| compound | space group | functional | remark | result | experimental value |
|---|---|---|---|---|---|
| tetragonal AgIn2AsTe2 | I-4m2, #119 | HSE06 with spin-orbit coupling where it matters, at 300 K | - | m*_DOS,h (HSE06) 0.27 m0 | - |
| hexagonal AcMg3Zn2 | P6/mmm, #191 | r2SCAN | - | mean atomic volume 24 A^3/atom | - |
| rhombohedral Ba3NiO4(01-15) slab | R-3c, #167 | r2SCAN+rVV10 | perhaps lowered by a distortion | γ_surf 0.9 J m⁻² | - |
| rhombohedral Zn2P2S6 | R-3, #148 | r2SCAN+rVV10 | - | density ρ 3.25 g/cm³; E_compound − E_competing phases -3 meV per atom; atomization energy per atom 3.42 eV/atom | Zn2P2S6 (monoclinic, C2/m): density = 3.18 g/cm³ |
| monoclinic TeS4O14 | P2_1/c, #14 | r2SCAN | - | net magnetization 0.0 Bohr magnetons per atom | - |
| monoclinic NaLiZnO2 | C2/m, #12 | the study of doping limits (r2SCAN, against HSE06's band edges) | - | n-type Fermi-level limit below EC 0.78 eV; Fermi-level limit for hole doping, measured upward from the top of the valence band 0.96 eV | - |
| tetragonal Zr3Si(101) slab | P4_2/n, #86 | r2SCAN | - | WF 3.5 eV | - |
| YNi6Si4 | P-6m2 | r2SCAN | - | modulus of elasticity in shear 80 GPa; Young's modulus E 211 GPa | - |
| triclinic ZnSnF4 | P-1, #2 | HSE06 | - | calculated Eg^dir 4.11 eV; calculated band gap including spin-orbit coupling 4.09 eV | - |
| spessartine (Mn3Al2Si3O12) | - | HSE06, on the structure from r2SCAN+U, of the electrons alone, at long wavelengths | - | index of refraction 1.796; Δn 0.000 | refractive index = 1.8 (at 589 nm) |
| trigonal AuGaTe(11-22) slab | P-3m1, #164 | r2SCAN | perhaps lowered by a distortion | γ_surf 0.1 J m⁻² | - |
| orthorhombic RbCdBr3(011) slab | Pnma, #62 | r2SCAN | about 0.3 eV less on a face of like energy | electron affinity at the semilocal level 3.49 eV; ionisation energy I at the semilocal level 6.98 eV | - |
| orthorhombic Pr5NiSb2 | Pbam, #55 | r2SCAN+rVV10 | 4f levels left out | calculated energy gap 0.0 eV | - |
| kappa-Hf9Mo4B | - | r2SCAN | - | net magnetization 0.0 Bohr magnetons per atom | - |
| tetragonal La2Pd2In(001) slab | P4/mbm, #127 | the study of adsorption in HSE06+D4 (starting from r2SCAN's structures) | - | S adsorption energy (HSE06+D4) -3.828 eV | - |
| HoMgNi | P-62m | PBEsol | - | bulk modulus B0 75 GPa | - |